First-principles data

SCAN gives ScInS2 [R3m] a calculated minimum direct band gap of 1.875 eV. TM predicts that Ti5Ru [Cmmm] has an average DOS within approximately ±0.2 eV of the Fermi level of 1.204 states/eV per atom. HISS predicts that Ca3SnSe4 [P4/mmm] has a cell volume per atom of 26.6 A^3/atom. SevenNet-0 (machine-learned potential) predicts that ZrPt2Zn [P4/mmm] has a G_VRH of 48.15 GPa, a Young's modulus (Voigt–Reuss–Hill average) of 133.5 GPa, a C11 of 232.9 GPa, a C12 of 151.4 GPa, a C13 of 182.2 GPa and a C33 of 311.4 GPa. HISS gives Na2HgSiS4 [I-42m] (-1.5% uniaxial strain along [110]) a calculated minimum direct band gap of 3.439 eV, an E_strain of 1.201 meV atom⁻¹ and an applied uniaxial stress (σ > 0 for tension) of -1.081 GPa. r2SCAN+rVV10 gives GeTe2 [P-3m1] (remark: without LO-TO splitting) a highest Γ-point phonon frequency of 168 cm^-1. PBEsol predicts that rock-salt tin telluride (-0.75% uniaxial strain parallel to [001]) has an E_strain of 0.781 meV atom⁻¹ and an applied uniaxial stress (σ > 0 for tension) of -1.094 GPa. r2SCAN predicts that Cs2Sb2STe3 [P1] has a cell volume per atom of 45.2 A^3/atom. PBEsol gives tantalum tetratelluride [P4/mcc] a cell volume per atom of 28.8 A^3/atom. Experiment gives TaTe4 (P4cc) a volume of 28.89 Å³/atom (diffraction). PET-OMAD-S+D3(BJ) (machine-learned potential) gives Al4As2PSb [I-4] a G_VRH of 35.49 GPa, a Young's modulus (Voigt–Reuss–Hill average) of 91.25 GPa, a C11 of 102.6 GPa, a C12 of 55.33 GPa, a C13 of 55.40 GPa and a C33 of 101.0 GPa. HSE06 predicts that Cd4HgS4Te [Imm2] ((001)-plane biaxial strain: -2%) has a cell volume per atom of 27.0 A^3/atom. HSE06 predicts that BeCdHg3Te5 [P1] has a calculated VBM–CBM gap of 0.95 eV. PBEsol gives CaIn2Ge2 [P-3m1] (remark: without LO-TO splitting) a highest Γ-point phonon frequency of 189 cm^-1. PET-OMat-S (machine-learned potential) gives InGeSb2 [R-3m] (in the InSnSb2 lattice) (remark: without LO-TO splitting) a highest Γ-point phonon frequency of 75 cm^-1. r2SCAN predicts that hexagonal close-packed rhodium has a room-temperature resistivity of 9.3 μΩ-cm. When Rh (fcc, Fm-3m) is measured, the resistivity is 4.3 μΩ cm (273 K). DSH gives α-magnesium sesquicarbide ((001)-plane biaxial strain: -2.4%) a calculated minimum direct band gap of 4.375 eV.